{"formula": "SrHfCu10", "sg": "P6/mmm, No. 191", "xc": "SevenNet-l3i5 (machine-learned potential)", "remark": "without LO-TO splitting", "ω_max(Γ) [cm⁻¹]": 298}
{"formula": "Al4PBi2Sb", "sg": "P3m1, No. 156", "xc": "PBE", "remark": "without LO-TO splitting", "ω_max(Γ) [cm⁻¹]": 395}
{"formula": "B2 RuAl", "sg": "Pm-3m", "xc": "revPBE", "remark": "without LO-TO splitting", "ω_max(Γ) [cm⁻¹]": 308}
{"formula": "NaCl-type indium(III) arsenide", "xc": "MACE-MPA-0 (machine-learned potential)", "remark": "without LO-TO splitting", "ω_max(Γ) [cm⁻¹]": 94, "lab value": "InAs (F-43m): highest zone-centre phonon = 214.8 cm⁻¹"}
{"formula": "spinel cadmium chromium sulfide", "sg": "Fd-3m, No. 227", "case": "+1% (001) biaxial strain", "xc": "PET-OMat-S (machine-learned potential)", "remark": "without LO-TO splitting", "ω_max(Γ) [cm⁻¹]": 367, "lab value": "unstrained CdCr2S4 (cubic spinel, Fd-3m): highest zone-centre phonon = 396 cm⁻¹ (single crystal, Raman scattering)"}
{"formula": "RbZn2BO3Cl2", "sg": "R32, No. 155", "xc": "AM05", "remark": "without LO-TO splitting", "ω_max(Γ) [cm⁻¹]": 1271}
{"formula": "vacancy-ordered double perovskite Cs2PtCl6", "sg": "Fm-3m", "xc": "PBEsol", "remark": "without LO-TO splitting", "ω_max(Γ) [cm⁻¹]": 334, "lab value": "highest zone-centre phonon = 338.9 cm⁻¹ (low-temperature Raman)"}
{"formula": "HfTi5Si6", "sg": "Pmmm, No. 47", "xc": "PET-MAD-S 1.6 (machine-learned potential)", "remark": "without LO-TO splitting", "ω_max(Γ) [cm⁻¹]": 389}